DFT results

| Compound | Space group | Functional | Cell volume per atom [Å3/atom] | expt. |
|---|---|---|---|---|
| monoclinic cesium samarium rhenium nitride (Cs2SmReN4) | Pc | DFT (r2SCAN) | 23.0 | - |
| Ac2O3 | P-3m1 | DFT (r2SCAN) | 18.3 | volume = 18.16 Å³/atom (diffraction) |
| monoclinic Ga2AgSi2AsP4 | C2 | DFT (r2SCAN) | 20.2 | - |
| monoclinic AuIr9Zr8Sc2Sb10 | Cm | r2SCAN+rVV10 | 21.1 | - |